We ran DFT (LDA) on Ca4SeSF4 (C2/m) and found that its calculated band gap is 2.84 eV.
We ran DFT-HSE06 on Cu2ZnGeTe4 (I-4) and found that its volume is 27.5 A^3/atom.
We ran DFT-r2SCAN on Ca4Zn (No. 87) (fixed Sr4Zn cell) and found that its DOS within ~0.2 eV of E_F is 0.916 states/eV per atom.
We ran PBEsol+DMFT on half-Heusler TaRhSn and found that its largest paramagnetic-state d-shell local moment at long times is 0.009 μ_B and its maximum equal-time d-shell moment is 1.209 μ_B.
When FeAuF6 (No. 148) (-1.6% equibiaxial strain in (10-10)) is calculated with MACE-MPA-0 (machine-learned potential), the E_strain is -26.59 meV per atom and the mean in-plane normal stress in the tension-positive convention is 0.733 GPa.
We ran MACE-MPA-0 (machine-learned potential) on PtAgCu3 (No. 160) (remark: without LO-TO splitting) and found that its highest phonon wavenumber at q = 0 (without LO–TO splitting) is 231 1/cm.
We ran DFT-PBEsol on Li3BrICl (No. 9) (+0.75% equibiaxial strain in (100)) (remark: without LO-TO splitting) and found that its highest phonon wavenumber at q = 0 (without LO–TO splitting) is 366 1/cm.
When Ta3RuCN3 (Pm) is calculated with DFT-PBEsol, the E_form is -0.75 eV atom⁻¹.
We ran DFT-HSE06 on PdAu2Zn2 (No. 166) (-1.5% (0001) biaxial strain, out-of-plane dimension fixed) (remark: without LO-TO splitting) and found that its highest phonon wavenumber at q = 0 (without LO–TO splitting) is 193 1/cm.
When wolframite-type nickel molybdate (-2% equibiaxial strain in (010)) is calculated with MACE-MPA-0 (machine-learned potential) (remark: not the ground state), the E_strain is 7.331 meV per atom and the mean in-plane normal stress in the tension-positive convention is -5.362 GPa.
When BaSnWO6 (No. 149) is calculated with MS-PBEl, the calculated lowest direct band-gap energy E_dir is 2.716 eV.
When ZnTeO4 (No. 13) (under 12 GPa) is calculated with PBEsol+D3, the calculated lowest direct band-gap energy E_dir is 1.579 eV.
When Ca3RhC4 (No. 12) is calculated with DFT-r2SCAN (remark: without LO-TO splitting), the highest phonon wavenumber at q = 0 (without LO–TO splitting) is 1708 1/cm.
When BaPdBi2 (No. 63) is calculated with DFT-r2SCAN, the calculated band gap is 0.00 eV.
When Cu3SbSe4 (I-42m) is calculated with MS-PBEl, the volume is 22.8 A^3/atom. Experimentally, Cu3SbSe4 (I-42m) has a volume of 22.59 Å³/atom (diffraction).
When Na2ZnOTe (P4/mmm) is calculated with DFT-r2SCAN, the E_form is -1.12 eV atom⁻¹.
We ran DFT-PBEsol on LaAu5F8 (No. 119) and found that its calculated band gap is 0.52 eV.
We ran DFT-PBEsol on MoPt3 (No. 59) (+0.8% equibiaxial strain in (100)) and found that its lowest q = 0 optical phonon frequency ν_opt (minus sign if imaginary) is 86.69 1/cm.
We ran DFT-PBEsol on TiVGe (No. 129) and found that its isotropically averaged Drude plasma energy is 3.823 eV, its Drude plasma frequency for light polarized in the basal plane is 4.216 eV, its bare c-axis plasma frequency ω_p,c is 2.879 eV, its direction-averaged ρλ is 13.44 10⁻¹⁶ Ω m², its (ρλ)_ab is 11.59 10⁻¹⁶ Ω m² and its ρλ along the c-axis is 19.75 10⁻¹⁶ Ω m².
We ran DFT-PBEsol on Hf4SnPN2 (P-6m2) and found that its elastic stiffness coefficient c33 is 314.7 GPa, its elastic stiffness coefficient c44 is 128.2 GPa, its Hill-averaged Poisson ratio is 0.266, its v_L (polycrystal) is 5.093 km/s, its transverse elastic wave velocity in the polycrystal is 2.876 km/s and its θ_D^el is 383.4 K.
When Gd3ScO (No. 221) (+1.2% equibiaxial strain in (001)) is calculated with HISS (remark: not the ground state), the volume is 25.0 A^3/atom.
We ran DFT (LDA) on LiSnP (No. 186) (fixed LiZnP cell) and found that its DOS within ~0.2 eV of E_F is 0.281 states/eV per atom.
When NbVB2 (No. 38) is calculated with DFT (LDA), the E_form is -0.82 eV atom⁻¹.
When ScAgSe2 (P3m1) is calculated with DFT-r2SCAN, the average electron effective mass is 0.89 m0.
We ran SG4 on HfS2 (hafnium disulphide) (No. 166) and found that its calculated lowest direct band-gap energy E_dir is 2.006 eV.
When TaNbSi3C5 (No. 156) (under 3 GPa) is calculated with DFT-r2SCAN, the lattice parameter along the a axis is 3.171 angstrom, the c lattice constant is 13.50 angstrom, the ρ_calc is 5.906 g/cc, the nearest-neighbor distance averaged over all atoms is 1.931 angstrom, the shortest Ta–neighbor distance in the first coordination shell is 2.018 angstrom and the longest Ta–neighbour distance in the first coordination sphere is 2.139 angstrom.
We ran DFT-r2SCAN on AgAuAl2O4 (P-3m1) (2 + 2 superlattice) and found that its ρ_calc is 7.931 g/cc, its nearest-neighbor distance averaged over all atoms is 1.967 angstrom, its lattice parameter along the a axis is 2.890 angstrom, its c lattice constant is 24.48 angstrom, its average bond length from Ag to its 2 closest atoms is 2.109 angstrom and its average bond length from Au to its 2 closest atoms is 2.117 angstrom.
We ran DFT-r2SCAN on ordered In0.75Ga0.25P0.25Sb0.75 (No. 6) and found that its lattice parameter along the a axis is 7.691 angstrom, its unit cell dimension b is 4.448 angstrom, its c lattice constant is 7.731 angstrom, its ρ_calc is 5.402 g/cc, its nearest-neighbor distance averaged over all atoms is 2.633 angstrom and its cell angle beta (conventional cell) is 109.6 °.
When La3Y3InGa2Ge3 (No. 5) (+1.5% equibiaxial strain in (001)) is calculated with DFT-PBEsol (remark: without LO-TO splitting), the highest phonon wavenumber at q = 0 (without LO–TO splitting) is 186 1/cm.
We ran PET-OMAD-S+D3(BJ) (machine-learned potential) on Cs2SiClBr5 (No. 107) and found that its E_form is -1.58 eV atom⁻¹.
When Al5Sn (No. 65) (fixed Al5Ge cell) is calculated with DFT-PBEsol, the DOS within ~0.2 eV of E_F is 0.402 states/eV per atom, the isotropically averaged Drude plasma energy is 11.53 eV and the direction-averaged ρλ is 5.465 10⁻¹⁶ Ω m².
We ran DFT-PBEsol on VWP2 (No. 164) and found that its elastic stiffness coefficient c13 is 167.2 GPa, its elastic stiffness coefficient c33 is 468.2 GPa, its elastic stiffness coefficient c44 is 250.0 GPa, its isotropically averaged Drude plasma energy is 4.253 eV, its Drude plasma frequency for light polarized in the basal plane is 3.917 eV and its bare c-axis plasma frequency ω_p,c is 4.857 eV.